We ran r2SCAN on the (010) face of La$_{2}$Ir$_{3}$Ge$_{5}$ in Ibam, #72 (remark: on (010), O next to La, H to Ir and La) and found that its barrier to splitting adsorbed H2O in r2SCAN is 0.56 eV and its transition-state energy for splitting H2O in r2SCAN is -0.278 eV.
We ran r2SCAN on neutral $\mathrm{V_{Th}}$ in Th$_{2}$Pd in I4/mcm, #140 (under thorium-rich conditions) and found that its formation energy is 2.56 eV.
We ran r²SCAN+U on Mo$_{2}$O$_{5}$ (molybdenum pentoxide) in Pmmn, #59 and found that its net magnetic moment is 0.00 μB per atom.
When LuMg$_{4}$Al$_{3}$Cr$_{4}$S$_{16}$ in P2/m, #10 is calculated with r2SCAN, the shear modulus is 35 GPa and the Young's modulus is 93 GPa.
When In$_{27}$BiP$_{26}$ in F$\bar{4}$3m, #216 is calculated with r²SCAN+rVV10, the net magnetic moment is 0.00 μB per atom.
When the (211) face of ZrPd$_{3}$ in Pm$\bar{3}$m, #221 is calculated with r2SCAN, the surface energy is 1.92 J/m².
When SmGd3Al4O12 in Pm is calculated with HSE06 (remark: 4f levels left out), the computed band gap is 6.61 eV.
We ran r²SCAN+rVV10 on Ba$_{2}$ZnO$_{3}$ in C2/c, #15 and found that its volume is 17.2 Å³ per atom. Measurements on it find a volume of 17.36 Å³/atom (diffraction).
When the (112) face of Y$_{3}$Pt$_{2}$Ga$_{9}$ in Immm, #71 is calculated with r2SCAN, the work function is 3.84 eV.
We ran a search for hops corrected in HSE06 (with a learned potential, which alone relaxed some or all structures) on hafnon (hafnium silicate) (ion: Cu, by: interstitial, directions: 1) and found that its migration barrier for interstitial Cu along the easiest path, by HSE06 is 0.019 eV.
We ran r²SCAN+rVV10, against HSE06's band edges on $\mathrm{O_{i}}$ in MgTe (magnesium telluride) in F$\bar{4}$3m, #216 and found that its defect's donor level, below the conduction-band bottom is 3.03 eV, its defect's acceptor level, above the valence-band top is 1.10 eV and its defect's deepest level, from the nearer band edge is 1.28 eV.
We ran r2SCAN on LaMg$_{4}$Pd$_{2}$ in P4$_{2}$/mnm, #136 and found that its net magnetic moment is 0.00 μB per atom.
When V$_{4}$W$_{3}$Mo$_{4}$ in C2/m, #12 is calculated with r2SCAN, the density is 11.60 g/cm³, the energy above competing phases is 15 meV/atom, the cohesive energy is 6.02 eV/atom and the states at Fermi level is 0.51 per eV per atom.
We ran r²SCAN+rVV10 on neutral $\mathrm{V_{Ge}}$ in GeSiTe$_{3}$ in P$\bar{1}$, #2 (under germanium-rich conditions) and found that its formation energy is 1.51 eV.
We ran an optimally tuned hybrid with spin-orbit coupling on BaCaGa$_{4}$O$_{8}$ in Imm2, #44 and found that its computed band gap is 6.05 eV.
When D022 NbPd$_{3}$ in I4/mmm, #139 is calculated with r2SCAN, the density is 11.21 g/cm³, the energy above competing phases is -41 meV/atom, the cohesive energy is 5.12 eV/atom and the states at Fermi level is 0.46 per eV per atom.
We ran r2SCAN on the (010) surface of HfVIr in Imma and found that its surface energy is 3.03 J/m².
When the (010) surface of Y2Ni9Ga in Cmmm is calculated with r2SCAN, the surface energy is 1.93 J/m².
We ran the study of a defect (r²SCAN, against HSE06's band edges) on $\mathrm{Ag_{i}}$ in MgSiO$_{3}$ (magnesium metasilicate) in Pbcn, #60 and found that its defect's formation energy in mid-gap, under the growth that favours it is 3.76 eV and its interstitial's formation energy in mid-gap, from its element is 3.76 eV.
When Co$_{4}$GeB in Pnma, #62 is calculated with r2SCAN (remark: the magnetic order is undecided), the largest atomic moment is 1.46 μB, the magnetisation is 0.00 T, the size of the spin polarisation at Fermi level is 0.00 % and the lead of parallel spins over the best other order is -2 meV per magnetic atom.
We ran r²SCANh on Sr$_{8}$Ta$_{15}$AsO$_{48}$ in P1, #1 and found that its volume is 13.0 Å³ per atom.
We ran r2SCAN on GdDyC$_{4}$ in Cmmm, #65 (remark: 4f moments left out) and found that its largest atomic moment is 6.92 μB, its magnetisation is 0.00 T, its size of the spin polarisation at Fermi level is 0.00 % and its lead of parallel spins over the best other order is -16 meV per magnetic atom.
When ZrTe$_{3}$ (zirconium tritelluride) in P2$_{1}$/m, #11 (scheme: MBD-FI, parts: layers) is calculated with HSE06 without dispersion (on r²SCAN+rVV10's structures), the exfoliation energy in HSE06 without a dispersion term is 2.4 meV/Å².
When the (110) face of Tb$_{2}$AgSi$_{3}$ in Fmmm, #69 is calculated with r2SCAN, the work function is 3.81 eV.
When Pd15TcSe32 in P-1 is calculated with r2SCAN, the formation energy is -0.29 eV per atom.
When the (103) face of BaAu$_{2}$S$_{2}$ in I4$_{1}$/amd, #141 (another cut of the same face) is calculated with r²SCAN+rVV10, the surface energy is 0.63 J/m².
When MgCoO$_{2}$ in P2$_{1}$/m, #11 is calculated with r²SCAN+U+rVV10, the density is 5.08 g/cm³ and the energy above competing phases is 5 meV/atom.
When the ($\bar{1}$11) face of Au$_{8}$Sn$_{3}$ in P$\bar{1}$, #2 is calculated with r2SCAN, the work function is 4.54 eV.
When the (001) face of Li$_{2}$CaSn$_{4}$ in I4/mmm, #139 is calculated with the study of adsorption in HSE06 (starting from r²SCAN's structures), the adsorption energy of OH by HSE06 is -1.25 eV, the adsorption energy of O by HSE06 is -0.18 eV and the adsorption energy of O less that of OH by HSE06 is 1.07 eV.
When the (100) face of HoNiSi$_{2}$ in Cmcm, #63 (NSP calculation) is calculated with r2SCAN, the work function is 4.23 eV.
We ran RPBE on the (011) face of B31 nickel monosilicide and found that its adsorption energy of N by RPBE is 0.49 eV.
We ran RPBE on the (101) surface of Ba2O in P4/nmm and found that its adsorption energy of Cl by RPBE is -2.98 eV.